Q: What does SevenNet-l3i5 (machine-learned potential) give for O₆PbSnTi₂ in Amm2?
A: The E_form is -2.32 eV per atom.

Q: What does DD-RSH-CAM give for Cl₄FrK₂Rb in P2/m (fixed CsRbK₂Cl₄ cell)?
A: The computed band gap is 8.30 eV.

Q: What does r²SCAN give for ordered LiAl₀.₅Ga₀.₅Te₂ in Pc?
A: The me* is 0.52 mₑ.

Task: estimate the OFR2 result for ordered CaHf₀.₅Ti₁.₅Ir₂ in C222.
Answer: density of electronic states g(E) within roughly 0.2 eV on either side of the Fermi level 0.778 states/eV per atom

Q: What does r²SCAN give for Ca₂CoO₆Te in P2₁/c (ferromagnetic)?
A: The atomic volume is 11.8 Å3/atom.

Q: What does rVV10 give for C₁₆H₂₂O₈ in P-1?
A: The atomic volume is 9.0 Å3/atom.
In experiments on it, the volume is 9.77 Å³/atom (293 K, diffraction).

Task: estimate the HSE06 result for C15 uranium dialuminide (+3% axial strain along [001] at fixed cross-section).
Answer: density of electronic states g(E) within roughly 0.2 eV on either side of the Fermi level 0.325 states/eV per atom, DOS spin polarization near EF -19.58 % and largest single-site spin moment (m_max) 2.544 μB

Q: What does r²SCAN give for Cu₃P₂Sc in P-3m1?
A: The density of electronic states g(E) within roughly 0.2 eV on either side of the Fermi level is 0.081 states/eV per atom, the modulus of rigidity (Hill average) is 34.15 GPa, the E_Hill is 93.95 GPa, the elastic stiffness coefficient c11 is 240.7 GPa, the elastic stiffness coefficient c12 is 117.6 GPa and the elastic stiffness coefficient c13 is 80.13 GPa.